formula & symmetry & case & theory & remark & volume [Å³/atom] & expt. \\
\hline
SnZrTiSe$_6$ & Cm, no. 8 & - & rev-vdW-DF2 & - & 24.6 & - \\
CoPt$_2$ & I4$_1$/amd, no. 141 & ferromagnetic & PBEsol & - & 13.7 & - \\
SnZrSe$_4$ & C2/m, no. 12 & - & r2SCAN+rVV10 & - & 26.6 & - \\
ordered HfSi$_{0.5}$Ge$_{0.5}$O$_4$ & I-4m2, no. 119 & - & HSE06 & - & 11.1 & - \\
LaNiCu$_2$ & R3m, no. 160 & - & r²SCAN & - & 17.9 & - \\
B8 barium monoxide & - & under biaxial strain of -1.6% in the (11-20) plane & r²SCAN & - & 20.2 & - \\
ordered Sn$_{0.5}$Si$_{0.5}$O$_2$ & P312, no. 149 & ordered, space group P312, 12% unlike pairs & MACE-MPA-0+D3(BJ) (machine-learned potential) & - & 19.7 & - \\
Cs$_2$MnF$_4$ (cesium tetrafluoromanganate(II)) & I4/mmm, no. 139 & - & r2SCAN+rVV10 & - & 19.2 & - \\
Ti2AgAl3 & P63/mmc & - & PBEsol & - & 15.9 & - \\
SrPbF6 & R-3 & - & r²SCAN & - & 13.5 & SrPbF6 (P42/mmc): volume = 15.20 Å³/atom (diffraction) \\
ordered Cd$_{0.6}$Hg$_{0.4}$Se$_{0.8}$Te$_{0.2}$ & R3m, no. 160 & - & BEEF-vdW & - & 32.4 & - \\
NiVO4 & C2/m & +3% uniaxial strain along [010] & MACE-MPA-0 (machine-learned potential) & - & 11.8 & - \\
YPt$_2$Ge$_2$ & P4/nmm, no. 129 & at a pressure of 12 GPa & CHGNet 0.3.0 (machine-learned potential) & - & 17.2 & - \\
HfFeSb & P6$_3$mc, no. 186 & - & r²SCAN & doubtful & 18.4 & - \\
NbRu3O8 & C2/m & - & SevenNet-l3i5 (machine-learned potential) & - & 11.2 & - \\
BaNiF6 & R-3m & - & r²SCAN & - & 13.4 & - \\